Compound; Space group; observed; Functional; Result
Pa14Ni8Cu42Al; P-6, hexagonal; -; DFT (r2SCAN); formation enthalpy -0.13 eV atom⁻¹
CaLuC4; C2/m, monoclinic; -; r²SCAN, from the optical spectrum; intraband plasma energy ħω_p 4.02 eV
Ra2Pd2Ag; Immm, orthorhombic; -; r²SCAN+rVV10; V/N 27.8 Å³ per atom
KMgHF2; P4/mmm, tetragonal; -; the Wannier-Mott model (on r²SCAN's masses and permittivity); "Wannier–Mott exciton Rydberg energy Ry* 1.312 eV; a_exc (Wannier-Mott) 2.4 angstrom"
ScOF; Pmmn; -; hybrid DFT (HSE06); calculated energy band gap 6.50 eV
SrPb2F6; I4/mmm, tetragonal; -; hybrid DFT (HSE06); calculated energy band gap 5.64 eV
HgF2 (mercury difluoride); P42/mnm, tetragonal; HgF2 (Fm-3m): volume = 14.17 Å³/atom (diffraction); DFT (PBE); V/N 18.4 Å³ per atom
KBaSb; P63/mmc, hexagonal; -; r²SCAN+rVV10; "largest principal effective mass of holes 0.44 m_0; energy separation to the next band at the valence band maximum 1.36 eV; minimum energy separation to the next conduction band for states near the CBM 0.33 eV; minimum splitting between the top two valence bands near the VBM 1.22 eV; energy separation between the CBM and the opposite-spin conduction band edge 0.00 eV; abs(E_v↑ − E_v↓) 0.00 eV"
LiCaN; Pnma, orthorhombic; formation enthalpy = -217 kJ/mol, or -0.749 eV/atom (powder, high-temperature oxide melt drop solution calorimetry); HSE06+D3; formation enthalpy -0.81 eV atom⁻¹
CsAc2CuSeS3; Cmcm, orthorhombic; -; DFT (r2SCAN); V/N 30.2 Å³ per atom
SrCaSi; Pnma, orthorhombic; -; r²SCAN with independent particles and r²SCAN's gap, at long wavelengths; "static birefringence Δn (IPA) 0.031; long-wavelength refractive index (IPA) 3.61"
KTlO2; R-3m, rhombohedral; -; r²SCAN+rVV10; "calculated density 7.39 g/cm3; decomposition energy ΔE_d (compound minus competing phases) -149 meV per atom; cohesive energy (E_coh) 3.49 eV atom⁻¹"
Ni3Al4; P4/mmm; -; DFT (r2SCAN); V/N 13.1 Å³ per atom
perovskite lanthanum tantalum oxynitride; Imma, orthorhombic; -; hybrid DFT (HSE06); magnetization M 0.00 μB per atom
Pt2Al3Si; Pn-3m, cubic; -; r²SCAN+rVV10; "width of the transparency window above the lowest plasmon 0.00 eV; spectral bandwidth of optical hyperbolicity 0.00 eV; metric chroma (C*) 48; L* value 88; a* (+ red, − green) -7; b* color value (+ yellow, − blue) 48"
La2ThO4Se; P4/mmm, tetragonal; -; DFT (r2SCAN); formation enthalpy -3.69 eV atom⁻¹
Rb2PbGeBr6; Pc; -; DFT (r2SCAN); V/N 37.1 Å³ per atom
InMoO4; C2/m; -; r²SCAN+rVV10; "frequency of the lowest-lying optic mode at the zone centre 46 1/cm; highest zone-centre vibrational frequency including the LO shift 858 1/cm; average polar-mode frequency ⟨ω⟩ 53 1/cm"
2H-NbTe2; P63/mmc; -; r²SCAN+rVV10; formation enthalpy -0.54 eV atom⁻¹
CsAl2OF5; I41md, tetragonal; -; hybrid DFT (HSE06); calculated energy band gap 7.01 eV
YPd5Al2; I4/mmm, tetragonal; -; DFT (r2SCAN); bulk resistivity at room temperature 9.3 uOhm cm
Pb2B2O5; P-1, triclinic; -; DFT (r2SCAN); V/N 14.2 Å³ per atom
Ga4P3SCl; Pca21; -; r²SCAN+D4; magnetization M 0.00 μB per atom
Ca3La2Zn5Se4; R-3m, rhombohedral; -; r²SCAN, from the Fermi surface; ⟨ħω_p⟩ 1.88 eV
Zr3NbN4; Pm-3m, cubic; -; anisotropic Eliashberg theory in PBEsol; T_c obtained by solving the anisotropic Eliashberg equations 18.4 K
KPbSnH; P3m1; -; r²SCAN with spin-orbit coupling; valley splitting at the valence band maximum (r2SCAN) 0.000 meV
Li2Ni3P; P-3m1, trigonal; -; DFT (PBE); V/N 10.4 Å³ per atom
Sr3RhSi; P4/nmm; -; DFT (PBEsol); formation enthalpy -0.48 eV atom⁻¹
Ba2BiBr; R-3m, rhombohedral; -; hybrid DFT (HSE06); calculated direct gap E_g^dir 1.45 eV
half-Heusler ScPtSb; F-43m; -; r²SCAN's bands with HSE06's correction to the gap (with spin-orbit coupling); calculated band-gap energy (incl. SOC) 0.79 eV
WSi; P213, cubic; -; the learned potential PET-MAD, at its own relaxed structure and not DFT's; "volume after relaxation with a machine learning potential 14.19 Å³ per atom; formation energy ΔE_f with structures relaxed and evaluated by a machine-learned interatomic potential -0.194 eV atom⁻¹; ΔE_MLIP vs. competing phases (all phases MLIP-relaxed) 39 meV per atom"
SrHgSn2O6; Pmn21, orthorhombic; -; DFT (r2SCAN); "shear modulus 76 GPa; E 199 GPa"